Simulation summary

[HSE06 hybrid DFT] Ag3Hg2Ga3Se8 in P2: calculated smallest direct band-gap energy E_g,dir = 1.51 eV
[r2SCAN meta-GGA] ZrPdSe2 in P3m1: calculated smallest direct band-gap energy E_g,dir = 0.34 eV
[HSE06 hybrid DFT] rubidium dihydrogen phosphite (RbH2PO3) in P1: calculated smallest direct band-gap energy E_g,dir = 7.43 eV, density ρ = 2.57 g cm⁻³, ΔE vs. competing phases = 22 meV per atom
[HSE06 hybrid DFT] Ca2Rb3Cl7 in I4/mmm: calculated smallest direct band-gap energy E_g,dir = 6.51 eV
[HSE06 hybrid DFT] bismuth thiochloride (BiSCl) in Pnma: calculated smallest direct band-gap energy E_g,dir = 2.31 eV [measured: band gap 1.89 eV (experimental value quoted from Springer Materials)]
[HSE06 hybrid DFT] CdK2SiTe4 in I-42m: calculated smallest direct band-gap energy E_g,dir = 1.80 eV
[HSE06 hybrid DFT] sodium sulfocyanate (NaSCN) in Pnma: calculated smallest direct band-gap energy E_g,dir = 5.44 eV
[r2SCAN meta-GGA] cubic perovskite thallium cadmium trifluoride: calculated smallest direct band-gap energy E_g,dir = 4.69 eV
[r2SCAN+rVV10] TlMgMoO4(OH) in Pna21, no spin: calculated smallest direct band-gap energy E_g,dir = 3.16 eV
[HSE06 hybrid DFT] BaSn2P2 in P42mc: calculated smallest direct band-gap energy E_g,dir = 1.64 eV
[HSE06 hybrid DFT] caesium bromate (CsBrO3) in R3m: calculated smallest direct band-gap energy E_g,dir = 5.93 eV, density ρ = 4.06 g cm⁻³, ΔE vs. competing phases = 208 meV per atom
[HSE06 hybrid DFT] zinc antimony nitride (Zn2SbN3) in Imm2: calculated smallest direct band-gap energy E_g,dir = 0.98 eV [measured: Zn2SbN3 (alloy, P63mc): band gap 1.55 eV (film, 4.25 K, near-band-edge photoluminescence)]
[HSE06 hybrid DFT] TlCuSi2P4 in I-4: calculated smallest direct band-gap energy E_g,dir = 1.59 eV, density ρ = 4.69 g cm⁻³, ΔE vs. competing phases = 42 meV per atom
[HSE06 hybrid DFT] PtGeTe in P2_13: calculated smallest direct band-gap energy E_g,dir = 0.90 eV
[r2SCAN meta-GGA] scheelite-type sodium rhenate(VII): calculated smallest direct band-gap energy E_g,dir = 4.06 eV
[HSE06 hybrid DFT] Zn(HSO4)2 in P21/c: calculated smallest direct band-gap energy E_g,dir = 7.12 eV
[HSE06 hybrid DFT] Na2KHS2 in P6_3mc: calculated smallest direct band-gap energy E_g,dir = 3.52 eV
[r2SCAN meta-GGA] RbSeO2F in Ama2: calculated smallest direct band-gap energy E_g,dir = 3.95 eV
[r2SCAN+rVV10] alpha-Cu2BaSe2: calculated smallest direct band-gap energy E_g,dir = 1.01 eV [measured: band gap 1.63 eV (diffuse reflectance)]
[HSE06 hybrid DFT] ordered GeTe0.5Se0.5 in P2_1/m: calculated smallest direct band-gap energy E_g,dir = 1.10 eV
[HSE06 hybrid DFT] cubic Na3PSe4 in I-43m: calculated smallest direct band-gap energy E_g,dir = 2.01 eV
[r2SCAN meta-GGA] silver tetrafluoroaurate (AgAuF4) in I4/mcm: calculated smallest direct band-gap energy E_g,dir = 1.36 eV
[r2SCAN+rVV10] NaSbSe2 in Cc: calculated smallest direct band-gap energy E_g,dir = 1.02 eV [measured: NaSbSe2 (Fm-3m): band gap 1.3 eV (298 K, approximate)]
[HSE06+D3] Cd3PI2Br in Pm: calculated smallest direct band-gap energy E_g,dir = 2.16 eV, density ρ = 5.05 g cm⁻³, ΔE vs. competing phases = 40 meV per atom
[HSE06 hybrid DFT] MoRbO3F in P2_1: calculated smallest direct band-gap energy E_g,dir = 4.57 eV
[HSE06 hybrid DFT] triclinic dimagnesium diborate: calculated smallest direct band-gap energy E_g,dir = 7.34 eV
[HSE06 hybrid DFT] half-Heusler AgMgAs: calculated smallest direct band-gap energy E_g,dir = 0.20 eV
[HSE06 hybrid DFT] In7Te10 in R32: calculated smallest direct band-gap energy E_g,dir = 1.73 eV
[HSE06 hybrid DFT] Cu3KS2 in P-6m2: calculated smallest direct band-gap energy E_g,dir = 1.75 eV, density ρ = 4.07 g cm⁻³ [measured: Cu3KS2 (CsAg3S2 type, C2/m): density 4.46 g/cm³ (X-ray density, X-ray diffraction); Cu3KS2 (C2/m): band gap 1.46 eV (powder, UV-vis absorption)]
[HSE06 hybrid DFT] Ba2Sn in Fm-3m: calculated smallest direct band-gap energy E_g,dir = 0.53 eV, density ρ = 4.36 g cm⁻³, ΔE vs. competing phases = 43 meV per atom
[r2SCAN meta-GGA] ScCu3Cl6 in R-3: calculated smallest direct band-gap energy E_g,dir = 2.23 eV
[HSE06 hybrid DFT] YBr4O3Cl in P-1: calculated smallest direct band-gap energy E_g,dir = 3.03 eV